Calculated properties

KSbTe₂ (space group R3m) by GGA-PBEsol => conduction-band effective mass 0.14 mₑ
BaMoN₂ (space group P4/nmm), on the lattice of BaSnN2 by vdW-DF-cx => density of states within about 0.2 eV of the Fermi energy 0.998 states/eV per atom
LaYPt2 (space group Amm2), +1.6% biaxial strain in the (001) plane by GGA-PBEsol => density of states within about 0.2 eV of the Fermi energy 0.647 states/eV per atom, average Fermi velocity 4.861 10⁵ m/s, elastic strain energy 5.007 meV atom⁻¹, average in-plane normal stress (+ tensile, − compressive) 2.104 GPa
Zr₄V₃CrGe₄ (space group C2/m) by r2SCAN+rVV10 => volume 16.6 A^3/atom
Ba₂IrCu (space group R3m), at 2 GPa by HSE03+SOC => computed VBM–CBM gap 0.00 eV
KSbS2 (space group P-3m1) by HSE => bulk modulus K 44 GPa
Ba₃S₂Te (space group P-3m1) by PBEsol+D3(BJ) => m_h* (harmonic average over directions) 0.517 mₑ, Hill shear modulus 24.66 GPa, polycrystalline Young's modulus (Hill) 62.46 GPa, elastic stiffness c11 75.49 GPa, elastic stiffness c12 23.78 GPa
CrFePd₈Au₂ (space group Fmmm) by AM05 (remark: not the ground state; doubtful: it includes the strain energy of another functional's geometry) => enthalpy of mixing ΔH_mix from the Pmmm end members FePd₄Au and CrPd₄Au 11.20 meV atom⁻¹
Ca₂BiSb₂ (space group Immm) by optB86b-vdW => volume 30.0 A^3/atom
Nb₂Pd₃ (space group Immm), -1.5% uniaxial strain along [010] by r2SCAN+SOC => density of states within about 0.2 eV of the Fermi energy 0.685 states/eV per atom, elastic strain energy 1.692 meV atom⁻¹, uniaxial stress (tension positive) -2.418 GPa
Ni₃In₂Se₂ (space group R-3m) by r²SCAN => density of states within about 0.2 eV of the Fermi energy 0.508 states/eV per atom
Sn₂GePb₇ (space group R3m) by GGA-PBEsol => density 7.717 g/cm^3, nearest-neighbor distance averaged over all atoms 2.879 Å, lattice constant a 4.739 Å, cell length c 58.43 Å, average distance from the Pb site to its 4 nearest neighbors 2.924 Å
YPt₅Te (space group P4/mmm) by LDA => volume 17.8 A^3/atom
TlCdInI₂Br₄ (space group C2) by GGA-PBEsol => average electronic part of the relative permittivity 4.685, zero-frequency electronic refractive index (directional average) 2.164
Ca₂STe (space group R-3m) by GGA-PBEsol => volume 26.5 A^3/atom
Ba₂GaO₄ (space group I4/mmm) by HSEsol => volume 14.7 A^3/atom
ZrTaSi (space group I4/mmm) by GGA-PBEsol (remark: without LO-TO splitting) => highest Γ-point phonon frequency 355 cm-1
BaLaNi₂P₂ (space group P-3m1) by AM05 => density of states within about 0.2 eV of the Fermi energy 0.433 states/eV per atom
TiCrMo (space group Imma) by LDA => volume 14.4 A^3/atom
CsRbZn₂P₂ (space group P-3m1) by PET-OMat-S (machine-learned potential) => bulk modulus K 33 GPa
Ca₂SiF₈ (space group C2/m) by GGA-PBEsol => conduction-band effective mass 0.59 mₑ
ScRhAu₂ (space group P4/mmm), -1.5% uniaxial strain along [110] by HSE => computed VBM–CBM gap 0.00 eV
Li₃LuSc₂Te₆ (space group P-31m) by MACE-MPA-0 (machine-learned potential) => ΔH_f -1.24 eV/atom
Ag2AuSn2 (space group P3m1) by r2SCAN+SOC => density of states within about 0.2 eV of the Fermi energy 0.335 states/eV per atom
FeRu₃Pt₄ (space group I4/mmm) by GGA-PBEsol (remark: not the ground state; doubtful) => density 16.90 g/cm^3, cell length c 7.778 Å, avg. distance from Fe to its 12 NNs 2.705 Å
BaMnPF (space group P4/nmm) by MACE-MPA-0 (machine-learned potential) (remark: doubtful: it relaxed to a cell whose proportions differ from the given one's by over 8%; without LO-TO splitting) => highest Γ-point phonon frequency 271 cm-1
LaAgPt₂Al₂ (space group Cccm) by rSCAN (remark: doubtful: it includes the strain energy of another functional's geometry) => ΔH_f -0.87 eV/atom
Be₅NbO₆ (space group C2/m) by HSE (remark: doubtful: a missing or small moment may come from starting with too little spin, or none) => computed VBM–CBM gap 0.00 eV
ZnV₂O₆ (zinc metavanadate) (space group Amm2) by GGA-PBEsol (remark: without LO-TO splitting) => highest Γ-point phonon frequency 1063 cm-1 [experiment: ZnV2O6 (C2/m): highest zone-centre phonon 914 cm⁻¹ (powder, Raman)]
Sr3Sc2O5S (space group P4/mmm) by LDA (remark: doubtful) => m_h* (harmonic average over directions) 0.942 mₑ
PtNi2Co3 (space group P4/mmm), on the lattice of PtNi2Al3 by r²SCAN => density of states within about 0.2 eV of the Fermi energy 0.882 states/eV per atom, spin polarisation near the Fermi level -67.04 %, maximum local spin moment 2.166 μB
Al4NAs3 (space group Amm2), +3% biaxial strain in the (010) plane, other dimensions held by GGA-PBEsol (remark: doubtful: the average over energy may be far from the value at the Fermi level itself, and can even change the other way) => density of states within about 0.2 eV of the Fermi energy 0.140 states/eV per atom